Simulation summary

| crystal | space group | system | functional | remark | result | lab value |
|---|---|---|---|---|---|---|
| hexagonal TiMoPbC | P63mc | - | r2SCAN+SOC | - | density of states within about 0.2 eV of the Fermi energy 0.372 states/eV per atom | - |
| orthorhombic HfZrMoTiO8 | P222 | - | r2SCAN | - | calculated energy band gap 0.6 eV | - |
| C4H7N3S2 | P21/c | - | r2SCAN+D3(BJ) | doubtful: the cells may differ in a second way, such as a distortion that only some of them made, so their differences needn't come from the stated change | calculated energy band gap 1.6 eV | - |
| Rh2NiCuAl6 | Amm2 | - | PET-OMat-S (machine-learned potential) | - | heat of formation -0.6 eV/atom | - |
| monoclinic C6Br6 | P21/c | - | rVV10 | - | bulk modulus 17 GPa | bulk modulus = 9.1 GPa (experimental value quoted from Vaidya and Kennedy 1971) |
| rhombohedral In7Te10 | R32 | (0001) biaxial strain, ε = +0.75% | HSE06 | - | calculated energy band gap 1.8 eV | - |
| matlockite-type BaFCl | - | constrained to the BaFBr lattice | PBEsol | - | low-frequency dielectric constant 12 | - |
| C8H6BrN3O2 | P-1 | +1.2% biaxial strain in the (001) plane | HSE06+D3(BJ) | - | calculated lowest direct band-gap energy E_dir 3.996 eV | - |
| orthorhombic TiHf2VO8 | C222 | constrained to the TiHf2NbO8 lattice | HSEsol | - | total magnetic moment per atom 0.1 Bohr magnetons per atom | - |
| Pd4NiCuGa2 | P4/mmm | - | PET-OMat-S (machine-learned potential) | - | heat of formation -0.4 eV/atom | - |
| BaHgP | P63/mmc | - | PET-OMat-S (machine-learned potential) | doubtful: it relaxed to a cell whose proportions differ from the given one's by over 8% | heat of formation -0.6 eV/atom | - |
| trigonal PtAu2InBi | P3m1 | - | HISS | - | calculated energy band gap 0.0 eV | - |